Simulation summary

| crystal | symmetry | case | theory | remark | result | experiment |
|---|---|---|---|---|---|---|
| hcp indium | P6₃/mmc | initial space group Cmcm | r²SCAN | - | cell volume per atom 26.6 Å^3/atom | In (I4/mmm): volume = 26.14 Å³/atom (diffraction) |
| gamma titanium aluminide | - | - | OFR2 | - | near-Fermi-level density of states (DOS, window half-width ≈ 0.2 eV) 0.851 states/eV per atom; avg. Fermi velocity v_F 3.828 10⁵ m/s | - |
| hexagonal gallium nitride | - | - | PBEsol | - | orientation-averaged phonon thermal conductivity at 300 K 225.2 W/m·K; κ_lat ⊥ c at 300 K 226.6 W/m·K; lattice thermal conductivity parallel to c (300 K) 222.4 W/m·K; isotopically pure lattice thermal conductivity κ_pure at 300 K, averaged over x, y and z 304.8 W/m·K | thermal conductivity = 2 W/(cm K) (300 K), thermal conductivity = 2 W/(cm K) (single crystal, 1e+18 carriers per cm³, in the basal plane, 298 K, n-type, laser flash), thermal conductivity = 2 W/(cm K) (single crystal, 1e+18 carriers per cm³, along c, 298 K, n-type, laser flash) |
| MgGaTlSe₂Te₂ | C2 | - | PBEsol | without LO-TO splitting | highest Γ-point phonon frequency 256 cm^-1 | - |
| Heusler Co2MnGa | Fm-3m | +1.6% uniaxial strain along [110] | MACE-MPA-0 (machine-learned potential) | - | E_strained − E_unstrained 2.299 meV atom⁻¹; uniaxial tensile stress (negative in compression) 3.910 GPa | - |
| Ba₃Lu₄O₉ | R3 | - | PBEsol | - | lowest ω_opt(Γ) (< 0 if imaginary) 32.72 cm^-1; relative permittivity ε_r (electronic contribution, averaged over directions) 4.402; long-wavelength refractive index n_∞ averaged over polarisation directions 2.098; extraordinary minus ordinary refractive index 0.039 | - |
| Zr₄CN₃ | R3̄m | - | PBEsol | without LO-TO splitting | highest Γ-point phonon frequency 602 cm^-1 | - |
| Sc₃GaN | P6₃/mmc | - | PBEsol | - | formation energy -1.12 eV atom⁻¹ | - |
| Cu₅AgSi | P4/mmm | - | HISS | doubtful: it relaxed to a cell whose proportions differ from the given one's by over 8% | cell volume per atom 13.8 Å^3/atom | - |
| Sr₃Hf₃Sb₂P₄ | P1̄ | in the unit cell of Ba₃Hf₃Sb₂P₄ | WC | - | near-Fermi-level density of states (DOS, window half-width ≈ 0.4 eV) 0.235 states/eV per atom | - |
| Ba₂SrRuS₆ | R3̄ | - | HSE06 | not the ground state | near-Fermi-level density of states (DOS, window half-width ≈ 0.2 eV) 0.279 states/eV per atom; near-E_F spin polarization -99.23 %; largest local spin magnetic moment μ_spin 1.856 μB | - |
| chalcopyrite copper aluminum ditelluride | - | - | r²SCAN | - | relative permittivity ε_r (electronic contribution, averaged over directions) 8.575; long-wavelength refractive index n_∞ averaged over polarisation directions 2.928 | refractive index = 3.3 (chalcopyrite) |
| LuHfPd₂ | Pm | - | HSE06 | - | cell volume per atom 19.7 Å^3/atom | - |
| Sr2MnHgO2Se2 | Cm | - | r²SCAN | - | mass per unit volume 5.752 g/cm³; mean nearest-neighbor separation 2.289 Å; cell length a 7.129 Å; b lattice parameter 4.119 Å; c 12.21 Å; conventional unit-cell parameter β 90.07 degrees | - |
| cadmium sulfide | P4₂/mnm | uniaxial strain ∥ [110]: -3.6%, transverse dimensions constant | r²SCAN+D4 | - | ε_s 8.2 | unstrained CdS (P63mc): static permittivity = 9.4 |
| ordered In₀.₆Ga₀.₂Al₀.₂Sb | Cm | - | PBE0 | - | calculated band-gap energy 1.24 eV | - |
| indium monotelluride | C2/m | - | MGGAC | - | calculated band-gap energy 1.74 eV | InTe (tetragonal TlSe-type, I4/mcm): band gap = 0.4 eV (77 K, scanning tunnelling spectroscopy) |
| LuAuF₆ | R3̄ | - | WC | doubtful: it relaxed to a cell whose proportions differ from the given one's by over 8% | lowest ω_opt(Γ) (< 0 if imaginary) 54.54 cm^-1 | - |
| Ti₂TaAl₃ | Cmmm | - | r²SCAN | without LO-TO splitting | highest Γ-point phonon frequency 326 cm^-1 | - |
| ordered Mg₀.₅Zn₀.₅KF₃ | Fm3̄m | in the unit cell of MgZnTl₂F₆ | DD-PBE0 | - | calculated band-gap energy 11.48 eV | - |
| MgCu2SiS2TeSe | P1 | - | WC | - | formation energy -0.54 eV atom⁻¹ | - |
| Fe₃PbSn₂ | P6/mmm | - | HSE12s | not the ground state | near-Fermi-level density of states (DOS, window half-width ≈ 0.2 eV) 0.331 states/eV per atom; near-E_F spin polarization 0.94 %; largest local spin magnetic moment μ_spin 3.227 μB | - |
| ZnAlPSe | R3m | - | M05 | - | calculated lowest direct band-gap energy E_dir 4.039 eV | - |
| r-BN | R3m | - | LDA | - | calculated lowest direct band-gap energy E_dir 4.604 eV | BN (hexagonal (layered), P63/mmc): smallest direct gap = 6.42 eV (film, 300 K, photocurrent excitation spectroscopy) |